{"formula": "B2 CaCd", "sg": "Pm-3m", "xc": "r²SCAN", "computed bandgap [eV]": 0.00}
{"formula": "Hf3SiO8", "sg": "C2/m", "xc": "PBE", "computed bandgap [eV]": 2.73}
{"formula": "NiAuSn2", "sg": "P-3m1", "xc": "r²SCAN", "computed bandgap [eV]": 0.00}
{"formula": "LiCuO", "sg": "I4/mmm", "xc": "GLLB-SC", "computed bandgap [eV]": 2.78}
{"formula": "Sc4SeTe2S3", "case": "sheet", "xc": "HSEsol", "computed bandgap [eV]": 0.00}
{"formula": "Ba3GaN3 (0001)", "sg": "P63/m", "case": "11.4 Å film", "xc": "LAK", "computed bandgap [eV]": 0.84}
{"formula": "Pb2Si3Ge5", "sg": "Imm2", "xc": "LDA", "computed bandgap [eV]": 0.00}
{"formula": "Ba2PCl (11-20)", "sg": "R-3m", "case": "6.8 Å film", "xc": "HSE06@PBE", "computed bandgap [eV]": 1.23}
{"formula": "GeTiO3", "sg": "R-3", "case": "two-dimensional crystal, 1 layer", "xc": "LDA", "computed bandgap [eV]": 1.80}
{"formula": "Mn4Cu (10-11)", "sg": "R-3m", "case": "6.4 Å film", "xc": "PBE", "remark": "doubtful", "computed bandgap [eV]": 0.00}
{"formula": "Al2O3 (11-20)", "sg": "R-3", "case": "4.8 Å film", "xc": "PBE0@PBE", "computed bandgap [eV]": 6.02, "lab value": "bulk Al2O3 (phase not stated): band gap 8.7 eV (approximate value)"}
{"formula": "2H-WTe2", "sg": "P63/mmc", "case": "two-dimensional crystal, 2 layers", "xc": "B3LYP", "computed bandgap [eV]": 1.83, "lab value": "WTe2 (1T' monolayer, Pmn21): band gap 0.06 eV (monolayer, film, ARPES)"}